DFT results

According to AM05, a neutral boron vacancy ($\mathrm{V_{B}}$) in Sc$_2$HfB$_6$ in P6/mmm, no. 191 (27-atom cell, μ$_i$ = μ$_i$(pure element)) (remark: doubtful: it includes the strain energy of another functional's geometry) has a defect formation energy of 3.86 eV. At the rVV10 level, AsS2 in P21 shows a formation energy of -0.22 eV/atom. According to BLYP, SrLa$_5$In$_6$ (001) in Immm, no. 71 (film thickness 8.3 Å) has a work function φ of 2.44 eV. At the EAM (force field) level, MoPt$_2$ in Immm, no. 71 shows a V/N of 15.4 A^3/atom. Measurements on it find a volume of 15.06 Å³/atom (diffraction).